Q: What does LAK give for LiScHf2O6 in Pmm2?
A: The theoretical VBM–CBM gap is 3.79 eV.

Task: estimate the PBEsol result for orthorhombic magnesium tin antimonide (Mg₁₄SnSb) in Amm2, no. 38.
Answer: theoretical VBM–CBM gap 0.00 eV

Q: What does PBEsol give for InVO3 in R3c (-1.2% uniaxial strain along [0001])?
A: The theoretical VBM–CBM gap is 0.00 eV.

Task: estimate the PBE0@PBE result for rhombohedral yttrium orthoaluminate in R3̄c, no. 167.
Answer: theoretical VBM–CBM gap 7.77 eV

Task: estimate the LDA result for rhombohedral cadmium zinc tin oxide (CdZnSn₂O₆) in R3, no. 146 (-2.4% biaxial strain in the (0001) plane, other dimensions held).
Answer: theoretical VBM–CBM gap 1.27 eV

Task: estimate the GW (G0W0 from PBE) result for GaAl2PAs2 in P3m1 (at 1.5 GPa).
Answer: theoretical VBM–CBM gap 1.81 eV

Q: What does PBEsol give for delafossite copper aluminum oxide in R3̄m, no. 166 (+1.6% biaxial strain in the (0001) plane, other dimensions held)?
A: The theoretical VBM–CBM gap is 1.88 eV.

Task: estimate the HSEsol result for tetragonal barium zirconium lead oxide (Ba₂ZrPbO₆) in P4/mmm, no. 123.
Answer: theoretical VBM–CBM gap 1.33 eV

Task: estimate the LAK result for Li2BiNbO6 in Amm2 (-3% uniaxial strain along [010]).
Answer: theoretical VBM–CBM gap 0.73 eV

Q: What does HSE06@PBE give for AlBNP in P-6m2 (-1% uniaxial strain along [11-20])?
A: The theoretical VBM–CBM gap is 0.44 eV.

Task: estimate the HSE06@PBE result for MgIn2HfO6 in P-3m1 (+2.25% uniaxial strain along [11-20], other dimensions held).
Answer: theoretical VBM–CBM gap 2.90 eV

Q: What does LDA give for orthorhombic cobalt copper silicide (CoCuSi₂) in Pmn2₁, no. 31?
A: The theoretical VBM–CBM gap is 0.00 eV.

Q: What does PBEsol+D3(BJ) give for spinel cadmium indium selenide?
A: The theoretical VBM–CBM gap is 0.00 eV.
In the lab, CdIn2Se4 (phase not stated) shows a band gap of 1.51 eV (indirect).

Q: What does LDA give for orthorhombic tungsten molybdenum selenide (WMoSe₄) in Pmma, no. 51 (+0.5% biaxial strain in the (001) plane)?
A: The theoretical VBM–CBM gap is 0.75 eV.
As measured, Mo0.5W0.5Se2 (monolayer, P63/mmc) has an optical gap of 1.57 eV (monolayer, 300 K, photoluminescence).

Q: What does HSE06@PBE give for rhombohedral Zr₃Ge₃N₈ in R3, no. 146 (+2.4% biaxial strain in the (0001) plane)?
A: The theoretical VBM–CBM gap is 2.00 eV.

Q: What does revPBE give for monoclinic NiCoGeSi in P2₁, no. 4 (+2% biaxial strain in the (001) plane, other dimensions held)?
A: The theoretical VBM–CBM gap is 0.00 eV.

Task: estimate the HSE06 result for HfVO4 in P21 (spins alternating (010) planes).
Answer: theoretical VBM–CBM gap 2.64 eV

Task: estimate the PBE0@PBE result for Ag2ZnSiSe4 in I-4.
Answer: theoretical VBM–CBM gap 2.43 eV

Q: What does HSE03 give for tetragonal AsPS₄ in I4̄, no. 82?
A: The theoretical VBM–CBM gap is 1.34 eV.

Task: estimate the PBEsol result for trigonal yttrium indium nitride (YInN₂) in P3m1, no. 156 (on the lattice of ScInN2).
Answer: theoretical VBM–CBM gap 0.94 eV

Q: What does HSE06 give for trigonal Ge₂SbScTe₅ in P3m1, no. 156 (on the lattice of Ge2SbGaTe5) (remark: doubtful: the step to a band edge, which was taken from another method's bands, may not hold here)?
A: The theoretical VBM–CBM gap is 0.50 eV.

Task: estimate the WC result for tetragonal Cr₅B₂Si in I4/mcm, no. 140.
Answer: theoretical VBM–CBM gap 0.00 eV

Q: What does HSE06@PBE give for corundum-type gallium oxide?
A: The theoretical VBM–CBM gap is 3.96 eV.
In experiments on it, the band gap is 5.1 eV (α, corundum).

Q: What does PBEsol give for orthorhombic zirconium titanate in Pmma, no. 51 (+1.5% uniaxial strain along [010], other dimensions held)?
A: The theoretical VBM–CBM gap is 2.00 eV.
Experimentally, unstrained ZrTiO4 (alloy, Pbcn) has a band gap of 3.65 eV (diffuse reflectance at room temperature).

Q: What does rev-vdW-DF2 give for monoclinic Ge₄STe₃ in Pm, no. 6 (+2.25% biaxial strain in the (001) plane)?
A: The theoretical VBM–CBM gap is 0.40 eV.

Task: estimate the r2SCAN+rVV10 result for trigonal intermetallic AuPdSn₂ in P3̄m1, no. 164.
Answer: theoretical VBM–CBM gap 0.00 eV

Q: What does HSE06+D3(BJ) give for tetragonal indium gallium phosphide (In₂GaP₃) in I4̄m2, no. 119?
A: The theoretical VBM–CBM gap is 1.48 eV.

Task: estimate the GLLB-SC result for kesterite CZTS (+1.6% uniaxial strain along [001]).
Answer: theoretical VBM–CBM gap 1.00 eV

Task: estimate the PBEsol result for monoclinic GeSi₃O₈ in C2, no. 5 (+4.5% biaxial strain in the (001) plane).
Answer: theoretical VBM–CBM gap 4.30 eV

Q: What does HSE06@PBE give for Ga2AlAs2Sb in I-4m2?
A: The theoretical VBM–CBM gap is 0.79 eV.

Task: estimate the PBE result for HfZrNbN3 in Imm2 (+0.8% biaxial strain in the (001) plane).
Answer: theoretical VBM–CBM gap 0.00 eV

Task: estimate the MS2 result for rhombohedral intermetallic Pd₃Zn in R3̄m, no. 166 (on the lattice of Cu3Zn).
Answer: theoretical VBM–CBM gap 0.00 eV